Computed values

r2SCAN+rVV10 predicts that Pb2HfNbO6 [P4/mmm] has a V/N of 14 Å3/atom. r2SCAN gives Pt2Pd2GeSi [Cm] (+2.4% strain applied along the [010] axis) a cell length a of 7.197 Å, a lattice parameter b of 4.051 Å, a cell length c of 13.26 Å, a calculated density of 12.16 g/cm^3, a mean nearest-neighbour distance of 2.446 Å and a shortest bond length from Pd to its first coordination sphere of 2.411 Å. PBE+D3(BJ) predicts that Al2Bi2Te3 [R-3m] has a cell length a of 4.075 Å, a cell length c of 41.44 Å, a calculated density of 7.144 g/cm^3 and a mean nearest-neighbour distance of 2.850 Å. PBEsol predicts that Sc2In3GaN6 [Cm] has a ΔH_f of -0.6 eV atom⁻¹. As measured, unstrained Cu2O (cuprite, Pn-3m) has a highest zone-centre phonon of 605 cm⁻¹ (single crystal, infrared reflectance with Kramers-Kronig transformation). LDA gives cuprite (Cu2O) (+2.4% (110) biaxial strain) (remark: without LO-TO splitting) a highest-frequency Γ mode without LO–TO splitting of 699 cm⁻¹. PBE predicts that Ga3InO6 [Cm] has a cell length a of 12.78 Å, a lattice parameter b of 3.173 Å, a cell length c of 6.002 Å, a calculated density of 5.878 g/cm^3, a mean nearest-neighbour distance of 1.908 Å and a conventional unit-cell parameter β of 102.9 deg. r2SCAN+D3(BJ) predicts that InGaSSe [R3m] (-3% strain applied along the [11-20] axis) has a cell length a of 3.800 Å, a cell length c of 24.46 Å, a calculated density of 4.909 g/cm^3, a mean nearest-neighbour distance of 2.474 Å, a shortest bond length from Ga to its first coordination sphere of 2.452 Å and a maximum distance from Ga to its first-shell neighbors of 2.612 Å. HSE06@PBE gives layered LiNbO2 (+1% (11-20) biaxial strain) a calculated E_g (direct) of 2.310 eV. PBEsol predicts that Rb2Se3 [Cmc21] (-2.25% uniaxial strain along [010]) (remark: doubtful) has a hole effective mass (harmonic mean over directions) of 1.313 mₑ. When unstrained AlN (P63mc) is measured, the volume is 10.43 Å³/atom (diffraction). PBE+D3(BJ) gives wurtzite AlN (+1.2% strain applied along the [0001] axis) a V/N of 11 Å3/atom. PBE predicts that GaAlN2 [Cm] (remark: doubtful: it includes the strain energy of another functional's geometry) has a ΔH_f of -0.9 eV atom⁻¹. optB88-vdW gives Cu2CoSiS4 [I-42m] (+1.6% biaxial strain in the (001) plane) a calculated energy band gap of 0.0 eV. PET-OMAD-S (machine-learned potential) gives NbMoS2Se2 [P3m1] (remark: doubtful: it includes the strain energy of another functional's geometry) a ΔH_f of -0.9 eV atom⁻¹. As measured, unstrained BN (cubic, F-43m) has an electronic permittivity of 4.5 (300 K). PBE+D3(BJ) gives wurtzite BN (+1% strain applied along the [0001] axis) a softest optical mode frequency at q = 0 (negative if unstable) of 472.1 cm⁻¹ and an orientationally averaged electronic relative permittivity ε_r,∞ of 4.623. As measured, Mg2MnP2O8 (P21/c) has a = 5.113 Å (X-ray powder diffraction, on the paper's own axes). PBE+U gives Mg2MnP2O8 [P2_1/c] a cell length a of 5.133 Å, a lattice parameter b of 8.519 Å, a cell length c of 9.080 Å and a conventional unit-cell parameter β of 120.6 deg. HSE03 predicts that MnZrO3 [R-3] has a magnetization M of 0.0 μ_B/atom.